Simulation summary

In the lab, Yb2MgS4 (Fd-3m) shows a volume of 23.49 Å³/atom (diffraction).
Q: What does r²SCAN+rVV10 give for Yb2MgS4 thiospinel?
A: The atomic volume is 23.6 Å3/atom.

Q: What does r²SCAN give for LaMg5Pd2 (Immm)?
A: The atomic volume is 22.1 Å3/atom.

Task: estimate the r²SCAN+U+rVV10 result for BaV3O8 (No. 11).
Answer: atomic volume 13.2 Å3/atom

Q: What does r²SCAN give for AgIn8 (No. 139)?
A: The atomic volume is 24.9 Å3/atom.

Q: What does r²SCAN give for Nb6NiRh (No. 200)?
A: The atomic volume is 16.7 Å3/atom.

Task: estimate the r²SCAN result for YPt7Sb2 (No. 139).
Answer: atomic volume 18.5 Å3/atom

In experiments on CuAlO2 (R-3m), the volume is 10.04 Å³/atom (diffraction).
Task: estimate the r²SCAN result for CuAlO2 (No. 166).
Answer: atomic volume 9.2 Å3/atom

Task: estimate the r²SCAN+rVV10 result for CsMgI3 (No. 194).
Answer: atomic volume 40.1 Å3/atom

Q: What does HSE06+D3 give for Ta2NbTeI7 (No. 8)?
A: The atomic volume is 29.8 Å3/atom.

Experimentally, Dy2OS2 (Pnma) has a volume of 19.77 Å³/atom (diffraction).
Task: estimate the r²SCAN result for Dy2OS2 (Pnma).
Answer: atomic volume 19.9 Å3/atom

Q: What does HSE give for Ga27As26N (No. 216)?
A: The atomic volume is 22.4 Å3/atom.

Task: estimate the r²SCAN+rVV10 result for Li15Mg4Ge (No. 123).
Answer: atomic volume 19.1 Å3/atom

Q: What does r²SCAN+U give for Ba8Ca8Mo7PoF56 (P1)?
A: The atomic volume is 15.3 Å3/atom.

Task: estimate the r²SCAN result for Cu2ZrSeS2 (No. 12).
Answer: atomic volume 20.2 Å3/atom

Experimentally, ZrNCl (R-3m) has a volume of 17.29 Å³/atom (diffraction).
Q: What does r²SCAN+D4 give for beta-ZrNCl?
A: The atomic volume is 17.5 Å3/atom.

Task: estimate the DFT-LDA result for Nd4Mg3Co2 (No. 10).
Answer: atomic volume 23.5 Å3/atom

Task: estimate the r²SCAN result for MnGaAl2 (P42/mnm).
Answer: atomic volume 16.3 Å3/atom

When Sr9Cu2Zn4O14 (C2/m) is measured, the volume is 15.44 Å³/atom (diffraction).
Task: estimate the r²SCAN result for Sr9Cu2Zn4O14 (No. 12).
Answer: atomic volume 15.4 Å3/atom

Task: estimate the r²SCAN+rVV10 result for Bi2In3GaSe9 (No. 11) (NSP calculation).
Answer: atomic volume 26.8 Å3/atom

Q: What does r²SCAN give for full-Heusler Ru2MnGe?
A: The atomic volume is 13.3 Å3/atom.

When WO3 (P4/nmm) is measured, the volume is 13.83 Å³/atom (diffraction).
Task: estimate the r²SCAN+U+rVV10 result for tetragonal WO3 (No. 129).
Answer: atomic volume 13.8 Å3/atom

Q: What does r²SCAN give for Hf2CoPd (Fm-3m)?
A: The atomic volume is 17.1 Å3/atom.

Task: estimate the r²SCAN result for KLiZnTe2 (No. 119).
Answer: atomic volume 28.7 Å3/atom

In the lab, Mn2Ga5 (P4/mbm) shows a volume of 15.19 Å³/atom (293 K, diffraction).
Q: What does r²SCAN give for Mn2Ga5 (P4/mbm)?
A: The atomic volume is 14.8 Å3/atom.